Simulation summary

Zr3PdPt2Zn3In3 (space group Imm2) (at 20 GPa) was studied in LDA, where its calculated electronic band gap equals 0.00 eV. CuSeO3 (space group P-1) (at 6 GPa) was studied in r2SCAN+D4 (remark: not the ground state), where its maximum site-projected spin moment equals 0.674 μB. As measured, CuSeO3 (monoclinic, P21/c) at ambient pressure has an ordered moment of 0.46 μB (for Cu, 1.5 K, neutron diffraction).